Simulation summary

Calculations on Ba2YAuO6 (Fm-3m) with MACE-MPA-0 (machine-learned potential) yield a volume of 15.2 Å³ per atom.
With PET-OMAD-S (machine-learned potential), we obtain for BeZn3SeTe3 (Cm) (remark: without LO-TO splitting) a highest zone-center phonon of 444 cm⁻¹.
Calculations on SrTa2O6 (P4/mmm) with HSE06 hybrid DFT yield a formation energy of -3.11 eV per atom.
With rVV10, we obtain for Ru2Co2Ni (P2/m) a density of states within about 0.4 eV of the Fermi level of 1.279 states/eV per atom, a spin polarisation near the Fermi level of -30.11 % and a largest spin moment on one atom of 1.686 μB.
With DFT (PBEsol), we obtain for Rb2AsOF5 (I4mm) (+1% biaxial strain in the (110) plane) a computed smallest direct gap of 3.454 eV.
With r2SCAN meta-GGA, we obtain for YCd2AsO6 (R3) (on the lattice of YCd2SbO6) a static dielectric constant of 22.4.
With mTASK, we obtain for ordered Ga0.6Al0.4P0.4Sb0.6 (R3m) (+1% biaxial strain in the (0001) plane) a computed band gap of 1.48 eV.
Calculations on GeSb2Te4 (R3m) with r2SCAN+rVV10 (remark: without LO-TO splitting) yield a highest zone-center phonon of 186 cm⁻¹. Experiment gives GeSb2Te4 (alloy, R-3m) a highest zone-centre phonon of 172.5 cm⁻¹ (film, Raman scattering at 633 nm).
With HSE06 hybrid DFT, we obtain for In5AlP4As2 (P3m1) a computed smallest direct gap of 1.251 eV.
Calculations on β-HgS (F-43m) (+1% uniaxial strain along [001]) with BLYP (remark: without LO-TO splitting) yield a highest zone-center phonon of 136 cm⁻¹. Experiment gives HgS (F-43m) a highest zone-centre phonon of 177 cm⁻¹ (film, optical spectra).
With vdW-DF2, we obtain for K2SeCl4 (I4/mmm) a shear modulus (Hill average) of 8.10 GPa, a Young's modulus (Hill average) of 20.73 GPa, an elastic constant C11 of 34.41 GPa, an elastic constant C12 of 8.84 GPa and an elastic constant C13 of 7.79 GPa.
Calculations on TaVSn2 (I4mm) (at 2 GPa) with r2SCAN+rVV10+SOC yield a density of states within about 0.2 eV of the Fermi level of 0.775 states/eV per atom and a mean Fermi velocity of 3.137 10⁵ m/s.